Computed values

| crystal | space group | system | theory | remark | theoretical E_gap [eV] | experimental value |
|---|---|---|---|---|---|---|
| tetragonal ordered Co2NiAl0.5In2.5 | No. 139 | - | PBEsol | - | 0.00 | - |
| hexagonal AgIn5 | No. 189 | - | HSE06 | doubtful: it relaxed to a cell whose proportions differ from the given one's by over 8% | 0.00 | - |
| hexagonal AlHf4N2Te | No. 187 | - | TM | - | 0.00 | - |
| monoclinic AgKO4Zn3 | No. 8 | biaxially strained by +0.8% in the (010) plane | r²SCAN | - | 0.72 | - |
| monoclinic Al2AsIn2N3 | No. 6 | - | HSE12s | - | 0.00 | - |
| hexagonal CNb2Zn | No. 194 | +2% biaxial strain parallel to (10-10), zero out-of-plane strain | WC | - | 0.00 | - |
| chalcopyrite ZGP | - | shear strain of +2.25% between the [100] and [001] directions | HISS+SOC | - | 2.07 | unstrained ZnGeP2 (chalcopyrite, I-42d): band gap = 2.2 eV (298 K) |
| tetragonal GaLi2S4Tl | No. 82 | - | GW (G₀W₀@PBEsol) | - | 2.96 | - |
| Rb2AsCl5 | I4mm | - | HISS | - | 4.57 | - |
| AlB2-type ScZn2 | - | biaxially strained by -3% in the (0001) plane | HSE06 | - | 0.00 | - |
| trigonal ordered In0.25Ga0.75As | No. 156 | - | HSE12 | - | 1.07 | In0.25Ga0.75As (alloy, F-43m): band gap = 1.18 eV (film, strained on GaAs, optical measurement) |
| thortveitite-type scandium disilicate | - | - | revPBE0 | - | 7.20 | - |
| tetragonal MoNZr | No. 129 | - | BLYP | - | 0.00 | - |
| trigonal AlRh2Si2 | No. 164 | - | HSE06 | - | 0.00 | - |
| monoclinic Ga3Sc4Si5 | No. 8 | - | PBEsol | - | 0.00 | - |
| Na2YScSe2S2 | P2/m | - | HSE06 | - | 2.67 | - |
| cubic AlFe2Ge | No. 225 | - | HSE06 | - | 0.00 | - |
| tetragonal Ag2GeHgS4 | No. 121 | biaxially strained by -3% in the (001) plane | DSH | - | 1.72 | - |
| tetragonal Br2K2ORb2 | No. 139 | - | PBEsol | - | 0.95 | - |
| trigonal Na2SSnTe2 | No. 156 | at the lattice parameters of Ag2SnSTe2 | LDA | - | 0.00 | - |
| AsF3 | Ama2 | - | B3PW91 | - | 7.23 | - |
| Pt2AgZn | Pmmm | - | LDA | - | 0.00 | - |
| rhombohedral BiCd4P2Rb | No. 166 | - | optB86b-vdW | - | 0.00 | - |
| monoclinic ReS8Sn2Ti | No. 12 | - | PBEsol | - | 0.00 | - |
| rhombohedral HfS6SnZr | No. 146 | at p = 1 GPa | r²SCAN+SOC | - | 0.68 | - |
| orthorhombic Ca2Ni2Ru | No. 71 | - | TM | - | 0.00 | - |
| rhombohedral AuBa2IO2 | No. 166 | - | HSE06 | - | 3.41 | - |
| Ba2CaZn3O3S3 | R3 | - | PBEsol | - | 2.44 | - |
| tetragonal ordered Cd0.2Hg0.4Zn0.4Se | No. 119 | biaxially strained by +1% in the (001) plane | CAM-B3LYP | - | 3.22 | - |
| tetragonal zinc indium selenide | No. 111 | biaxially strained by +1% in the (001) plane | HISS | - | 2.22 | unstrained ZnIn2Se4 (I-4): band gap = 1.82 eV |
| tetragonal BaCd3Zn | No. 107 | at the lattice parameters of BaZnIn3 | r²SCAN | - | 0.00 | - |
| PbCl2-type tin(II) chloride | - | - | r²SCAN+rVV10 | - | 3.38 | band gap = 3.9 eV |